Calculated properties

At the DFT-PBEsol level, Ge2 Hf1 V2 Zr1 in I4mm, tetragonal (with the lattice vectors of HfZrNb2Ge2) shows a density of states within about 0.2 eV of the Fermi energy of 0.609 states/eV per atom. At the hybrid DFT (HSE06) level, Ga1 Hg3 Sr1 in I4mm, tetragonal (+1.5% axial strain in the [100] direction) shows an average volume per atom of 26 Å³/atom. At the PBEsol+D3(BJ) level, Ba1 K1 Sb1 in F-43m, cubic shows a νH of 0.319, an isotropic aggregate VP of 3.062 km/s, a transverse acoustic velocity vT in polycrystalline form of 1.577 km/s and a Debye temperature from elastic wave velocities of 150.5 K. At the SOGGA level, Au2 K1 in Imma, orthorhombic shows an average volume per atom of 24 Å³/atom. When Au2 K1 (P63/mmc) is measured, the volume is 22.34 Å³/atom (diffraction). At the PET-MAD-S 1.6 (machine-learned potential) level, Cd3 Hg1 Se4 in P-43m, cubic (remark: without LO-TO splitting) shows a maximum zone-center phonon frequency (no LO-TO splitting) of 176 cm-1. According to rSCAN, Ba1 Cl5 F1 Si1 in I4mm, tetragonal (remark: doubtful: it includes the strain energy of another functional's geometry) has a formation energy per atom of -2.0 eV per atom. At the DFT (r2SCAN) level, La2 Rh1 Te1 in R-3m, rhombohedral shows a formation energy per atom of -1.3 eV per atom. At the DFT-PBEsol level, Hf2Ru in P-3m1 shows a density of states within about 0.2 eV of the Fermi energy of 1.190 states/eV per atom.